DFT results

GaSeI [C2/m]; LDA (remark: without LO-TO splitting); maximum zone-center phonon frequency (no LO-TO splitting): 280 cm-1
TlSbTeO₆ [P312]; PBEsol; atomic volume: 16.6 Å³ per atom
lutetium sesquioxide [Pnma], on the lattice of Y2O3; r²SCAN; ε(0): 49.8 [observed: unstrained Lu2O3 (cubic, Ia-3): static permittivity = 12.5 (bulk value)]
La3CoSn [Pm-3m], +0.8% biaxial strain in the (111) plane; HISS+SOC; atomic volume: 29.8 Å³ per atom
Ta2CO [P3m1]; PBEsol (remark: doubtful); ρ(300 K): 81.8 μΩ-cm
NbIrTiAl [F-43m]; PBEsol+DMFT (remark: not the ground state); maximum PM-phase persistent d-shell moment: 1.091 μ_B; maximum equal-time d-shell moment: 1.893 μ_B; quasiparticle mass enhancement: 1.884
Mg2Zn2Se3S [C2]; r²SCAN; ε∞ (isotropic average): 5.019; zero-frequency electronic refractive index (directional average): 2.240
chromium disilicide [Fddd]; r²SCAN; atomic volume: 11.6 Å³ per atom [observed: CrSi2 (P6422): volume = 12.02 Å³/atom (diffraction)]
TaPO5 [P4/nmm]; HISS+SOC; calculated smallest valence-to-conduction band gap at the same k-point: 6.894 eV
Mg3PBr3 [Pm]; PBEsol; electron band mass: 0.26 m0
Sr₅MgO₆ [C2/m]; rigid-ion Morse (force field); Hill-averaged shear modulus GH: 43.57 GPa; modulus of elasticity (Hill average): 110.7 GPa; νH: 0.271; vL (polycrystal): 5.320 km s⁻¹; speed of sound (shear waves, polycrystal): 2.983 km s⁻¹; Debye characteristic temperature from elastic data: 394.1 K
Sr₂Ca₂IBr₇ [Cm]; DD-r2SCANH; calculated band-gap energy: 6.87 eV
TiCd2 [P6/mmm]; r2SCAN+SOC; near-Fermi-level density of states (DOS, window half-width ≈ 0.2 eV): 0.973 states/eV per atom; largest local magnetic moment (spin contribution): 1.072 μ_B; maximum absolute local orbital moment: 0.058 μ_B
SrRuHgH6 [R3m]; AM05 (remark: doubtful); electron band mass: 0.91 m0
Zr₂VFe₃ [R3̄m]; LDA (remark: doubtful: it includes the strain energy of another functional's geometry); heat of formation: -0.22 eV atom⁻¹
AgSn₂ [Fm3̄m], +1.6% biaxial strain in the (111) plane, other dimensions held; HSE06; calculated band-gap energy: 0.00 eV
RbKAuAs [P2₁/m], -1.5% biaxial strain in the (010) plane; r²SCAN; min. optical phonon freq. at Γ (imag. as negative): 40.70 cm-1
VPd₂Au [P4/mmm]; r2SCAN+rVV10; near-Fermi-level density of states (DOS, window half-width ≈ 0.2 eV): 0.835 states/eV per atom; average Fermi velocity: 4.323 10⁵ m/s
Al₃PAs₂ [I4̄m2], +1.6% biaxial strain in the (110) plane, other dimensions held; PBEsol; calculated smallest valence-to-conduction band gap at the same k-point: 1.720 eV
Mg₃Cd₂ZnS₆ [P3m1]; PET-OMat-S+D3(BJ) (machine-learned potential); min. optical phonon freq. at Γ (imag. as negative): 29.61 cm-1; lattice thermal conductivity at 300 K, averaged over x, y and z: 7.018 W/(m·K); lattice thermal conductivity perpendicular to the c axis at 300 K: 8.666 W/(m·K); c-axis phonon thermal conductivity κph at T = 300 K: 3.723 W/(m·K); Tr(κL)/3 at 300 K with zero isotopic mass variance: 7.244 W/(m·K)
rock-salt indium mononitride, -1% uniaxial strain along [111]; GFN1-xTB (tight binding); atomic volume: 14.3 Å³ per atom [observed: unstrained InN (P63mc): volume = 15.39 Å³/atom (diffraction)]
TaRhNi [P6₃/mmc]; r²SCAN; unscreened plasma energy averaged over polarisation directions: 2.712 eV; intraband plasma frequency ωp (E ∥ ab): 2.816 eV; c-axis Drude plasma frequency: 2.491 eV; orientation-averaged ρλ product: 31.03 10⁻¹⁶ Ω m²; in-plane ρ0 × λ (⊥ c): 30.06 10⁻¹⁶ Ω m²; ρ × λ parallel to the c axis: 33.19 10⁻¹⁶ Ω m²
Ag₃PS₂Te₂ [C2]; HISS; atomic volume: 25.6 Å³ per atom
Ga₄C₂SSe [I4̄]; r²SCAN (remark: doubtful: two programs disagree under PBEsol; without LO-TO splitting); maximum zone-center phonon frequency (no LO-TO splitting): 697 cm-1